trigonal Si2Sn [P3m1, #156] by BLYP => V/N 27.3 Å3/atom
ZnGeN2 [R3m], -1.6% biaxial strain in the (0001) plane by PBE (remark: without LO-TO splitting) => highest Γ-point phonon frequency 735 cm^-1 [expt.: unstrained ZnGeN2 (Pna21): highest zone-centre phonon 785.9 cm⁻¹ (single crystal, polarized micro-Raman)]
NaLaTi2O6 [P4/mmm] by MACE-MPA-0 (machine-learned potential) (remark: without LO-TO splitting) => highest Γ-point phonon frequency 781 cm^-1
zinc-blende SZn [F-43m, #216] by HSE06@PBE => calculated bandgap 3.41 eV [expt.: band gap 3.6 eV (sphalerite)]
rutile GeO2 [P4_2/mnm, #136], (100)-plane biaxial strain: +1% by rigid-ion Morse (force field) => elastic strain energy 3.053 meV per atom, mean in-plane normal stress in the tension-positive convention 5.157 GPa
SeSn, nanosheet by RPBE => min. optical phonon freq. at Γ (imag. as negative) 53.83 cm^-1
monoclinic Pb4SSeTe2 [Pm, #6] by LDA (remark: doubtful) => directionally averaged hole effective mass (harmonic mean) 0.186 m_0
orthorhombic CCoMnSe [Pmn2_1, #31] by PBEsol => density of states within about 0.2 eV of the Fermi energy 0.469 states/eV per atom, spin polarization P close to the Fermi level 26.54 %, largest on-site spin moment 1.749 μB